Computed values

Compound, Symmetry, System, Theory, Calculated band gap E_g [eV], experiment
TiAl3Co4, Im-3m, -, HISS, 0.00, -
Mn1 Ni1 Ta1 Ti1, F-43m, cell parameters taken from TiTaMnIr, AM05, 0.00, -
Cu1 Nb2, P4/nmm, cell parameters taken from Nb2Au, r2SCAN+SOC, 0.00, -
As1 Au2 P1 Sr4, P2/m, -, HISS, 0.87, -
magnesium boronitride, P4/mmm, -2% (001) biaxial strain, HSE06, 1.48, -
Lu2PbI2, R-3m, "-2.25% biaxial strain in the (0001) plane, other dimensions held", HISS, 0.28, -
LiZnN, F-43m, -, GW (G₀W₀@PBE), 1.39, band gap = 1.98 eV (photoacoustic spectroscopy)
Fe2 La2 Ru1 Si6 Y1, C2/m, -, r2SCAN, 0.00, -
Eu2 O2 Se1, P-3m1, uniaxially strained by -1% along [11-20], PBEsol+SOC, 0.00, -
barium bromide iodide, Pnma, -, r2SCANh, 4.57, band gap = 5.58 eV (measured exciton peak)
Hf2WS3Se3, P3m1, -, HSE06, 0.00, -
Lu2 S2 Te1, Immm, -, HSE06, 2.54, -
Cs1 Na2 O6 Rb1 Ti2, Amm2, uniaxially strained by +2.4% along [100], PBE0-1/3, 6.88, -
Ag1 Cu5, P4/mmm, "under uniaxial strain of +1.5% in the [110] direction, other dimensions fixed", HSE06, 0.00, -
AgAlSe2, P-4m2, -, HSE06, 1.84, AgAlSe2 (I-42d): band gap = 2.5 eV
chalcopyrite zinc germanium dinitride, -, "+1% (001) biaxial strain, out-of-plane dimension fixed", PBE0, 3.52, "ZnGeN2 (Pna21): band gap = 3.4 eV (vapor-liquid-solid grown, photoluminescence)"
S1 Se1 Zn2, P-4m2, 1/1 SL, HSE06, 2.78, -
Ca4 O1 S3, Pmn21, -, HSE06, 3.92, -
BeZnSe2, I-42d, -, HLE16, 3.53, -
Au1 Ba2 Cu1, R3m, "under uniaxial strain of +2.4% in the [1-100] direction, other dimensions fixed", HSE06, 0.00, -
Mg6 S8 Zr1, Fm-3m, -, r2SCAN, 2.39, -
InGeGaTe3, I4mm, +2% biaxial strain in the (100) plane, SCAN+rVV10, 0.00, -
AcRhH6, R-3m, -, PBEsol+SOC, 2.02, -
Ru2RhPt, P2/m, -, MS-PBEl, 0.00, -
P1 Pt5 Ti1, P4/mmm, under +1.5% shear between [110] and [001], r2SCAN+rVV10, 0.00, -
Li2O, Fm-3m, +3% uniaxial strain along [111], HSE06@PBE, 6.60, unstrained Li2O (Fm-3m): band gap = 8.0 eV
Ca1 Fe1 Mn1 P2, I-4m2, -, TM, 0.00, -
Pd1 Rh3, P-6m2, -, HSE03, 0.00, -
Cd3Se2Te, P3m1, +3% biaxial strain in the (0001) plane, PBEsol, 0.17, -
Al2 S1 Te2, Imm2, cell parameters taken from Ga2STe2, HSE06, 3.25, -
Mo8 W1, I4/mmm, "+3.6% (100) biaxial strain, out-of-plane dimension fixed", HSE06, 0.00, -
211 MAX phase Zr2AlC, -, -, HSE06, 0.00, -